When the (110) SnSe2 surface in I-42d (thickness t = 8.9 Å) is calculated with DFT-PBE, the calculated smallest direct gap is 1.272 eV. Measurements on bulk SnSe2 (CdI2 type, P-3m1) find a smallest direct gap of 1.97 eV (single crystal, 77 K, allowed direct transitions, optical absorption edge).
When a (001) film of Sr2PdO3 (about 13 Å thick, with Ba for the outermost Sr) is calculated with optB88-vdW, the calculated smallest direct gap is 0.561 eV.
When CdGeBr6 in R3 is calculated with HSE06@PBE, the calculated smallest direct gap is 2.498 eV.
When the (100) LaCuOS surface in P4/nmm (thickness t = 4.0 Å) is calculated with PBE+D3(BJ), the calculated smallest direct gap is 1.429 eV. As measured, bulk LaCuOS (ZrCuSiAs type, P4/nmm) has a band gap of 3.1 eV (direct).
We ran optB88-vdW on ordered Cs0.5Rb0.5CuO2 in Amm2 and found that its calculated smallest direct gap is 1.206 eV.
We ran DFT-PBEsol on the (11-20) Al2NP surface in P3m1 (thickness t = 3.5 Å) and found that its calculated smallest direct gap is 2.665 eV.
When the (11-20) Li2NbBiO6 surface in R-3 (thickness t = 7.8 Å) is calculated with DFT-PBEsol, the calculated smallest direct gap is 1.011 eV.
We ran DFT-PBE on the (11-20) ordered Cd0.5Zn0.5O surface in R3m (thickness t = 6.9 Å) and found that its calculated smallest direct gap is 0.905 eV.
When the (11-20) B3As2Sb surface in P3m1 (thickness t = 7.0 Å) is calculated with WC, the calculated smallest direct gap is 0.683 eV.
We ran DFT-HSE06 on a two-dimensional (2D) nanosheet of ordered Bi2S1.5Te1.5 in C2/m (2L) and found that its calculated smallest direct gap is 0.494 eV. Measurements on bulk Bi2S1.5Te1.5 (alloy, R-3m) find a band gap of 0.2 eV (ARPES at 10-80 K).
When the (0001) ScInO3 surface in R-3 (thickness t = 9.5 Å) is calculated with RPBE, the calculated smallest direct gap is 3.306 eV.
When GaAs in R-3m is calculated with PBE0@PBE, the calculated smallest direct gap is 1.745 eV. Experiment gives GaAs (F-43m) a band gap of 1.4 eV (300 K).